β-MoB2 (space group R-3m, #166); r2SCAN; bulk modulus B: 312 GPa; vs expt.: bulk modulus = 314 GPa (powder, synchrotron XRD in diamond anvil cell to 24.1 GPa)
Mo2SbS2 (space group P21/m, #11); PBEsol; bulk modulus B: 91 GPa
Mo2N (space group I41/amd); r2SCAN+rVV10; bulk modulus B: 325 GPa; vs expt.: Mo2N (phase not stated): bulk modulus = 301 GPa
HfTi7Sn16O32 (space group I222, #23); r2SCAN; bulk modulus B: 72 GPa
Y5Fe2Te2 (space group Cmcm, #63); r2SCAN+rVV10; bulk modulus B: 63 GPa
Sc3Zr5N8 (space group R-3m, #166); r2SCAN; bulk modulus B: 244 GPa
CeCo2Ge2 (space group I4/mmm, #139); r2SCAN; bulk modulus B: 111 GPa
CsUSbO6 (space group Imma); r2SCAN; bulk modulus B: 96 GPa
CaPd2Au3 (space group P6/mmm); r2SCAN; bulk modulus B: 121 GPa
La3Ni2Si2N3 (space group I4/mmm, #139); PBEsol; bulk modulus B: 148 GPa
NaBiSeS (space group C2/m, #12); r2SCAN+rVV10; bulk modulus B: 34 GPa
CdC4N2H10Cl4F6 (space group C2/c, #15); r2SCAN+rVV10; bulk modulus B: 17 GPa
CdZr6N4 (space group Cmcm, #63); PBEsol; bulk modulus B: 190 GPa
Fe(SCN)2 (space group C2/m); r2SCAN+rVV10; bulk modulus B: 26 GPa
Ga4SnC4 (space group P63mc, #186); r2SCAN; bulk modulus B: 146 GPa
La4Ni3Ir (space group Pmm2, #25); LDA; bulk modulus B: 78 GPa